Within r2SCAN+U, Ba3CoSn2O9 (space group P-3m1) is found to have an elastic constant (C11) of 280 GPa, an elastic constant (C12) of 97.6 GPa, an elastic constant (C13) of 85.0 GPa, an elastic constant (C33) of 291 GPa, an elastic constant (C44) of 79.1 GPa and an elastic constant (C14) of 16.6 GPa.
Within r²SCAN, BaNiSi (space group P213) is found to have a colour CIELAB (L*) of 79, a colour CIELAB (a*) of -2, a colour CIELAB (b*) of 5 and a colour CIELAB (C*) of 5.
Within r2SCAN+rVV10, Ag2TeSe2S (space group #9) is found to have a calculated least direct gap of 0.74 eV and a calculated band gap with spin-orbit coupling of 0.71 eV.
Within r2SCAN+rVV10, C12H10Ho2O16 (space group P-1) is found to have a volume of 9.7 Å³/atom. When it is measured, the volume is 10.17 Å³/atom (293 K, diffraction).
CaMn2Cm2Ti2O12 (space group P1) was studied in r2SCAN+U shifted to the HSE06 gap, where its refractive index at 589 nm (at 49° from b) equals 2.49, its refractive index at 589 nm (at 31° from c) equals 2.51 and its refractive index at 589 nm (at 42° from b) equals 2.53.
Within r2SCAN+rVV10, indium antimony telluride (space group #164) is found to have a mean Bader charge (In) of 0.64 e, a mean Bader charge (Sb) of -0.56 e and a mean Bader charge (Te) of -0.67 e.
CaZrV2O7 (space group #5) was studied in r2SCAN + SOC, where its orbital moments (spins along [0.37 0 1], V) equals -0.021 μB and its orbital moments (spins along b, V) equals -0.019 μB.
Within HSE, Ba7Fe7F34 (space group #12) is found to have a calculated least direct gap of 1.69 eV.
Within r2SCAN+rVV10, potassium calcium bromide (space group #62) is found to have an elastic constant (C11) of 44.9 GPa, an elastic constant (C12) of 13.6 GPa, an elastic constant (C13) of 19.5 GPa, an elastic constant (C22) of 41.4 GPa, an elastic constant (C23) of 12.4 GPa and an elastic constant (C33) of 26.0 GPa.
Within r2SCAN shifted to the HSE06 gap, ordered Ba0.8Ca0.2F2 (space group #87) is found to have a refractive index at long wavelengths of 1.50, an electronic permittivity of 2.25, a refractive index at 589 nm of 1.51, a birefringence at long wavelengths of 0.000, a birefringence at 589 nm of 0.001 and a Abbe number of 92.
Within r²SCAN, Ca2Mg4Zn3 (space group C2/m) is found to have a resistivity times mean free path along worst axis of 35.9 ×10⁻¹⁶ Ω m².
Zn3Al2 (space group #70) was studied in r²SCAN, where its mean Bader charge (Zn) equals -0.40 e and its mean Bader charge (Al) equals 0.59 e.
Within r²SCAN, YZr6Sn4 (space group #166) is found to have a mean interband ε2 from 800 to 2500 nm of 36.
RbLaMgSe3 (space group Cmcm) was studied in HSE, where its calculated band gap equals 3.36 eV.
Within r2SCAN+rVV10, Bi3OBr7 (space group P3m1) is found to have a nearest neighbours (Bi–O) of 2.25 Å and a nearest neighbours (Bi–Br) of 2.87 Å.
Within r²SCAN, YPd2Al9 (space group #141) is found to have a plasma frequency of 3.45 eV, a rms Fermi velocity of 4.41 ×10⁵ m/s, a resistivity times mean free path of 19.8 ×10⁻¹⁶ Ω m², a lowest plasma frequency of 3.06 eV, a highest plasma frequency of 4.13 eV and a resistivity times mean free path along best axis of 15.7 ×10⁻¹⁶ Ω m².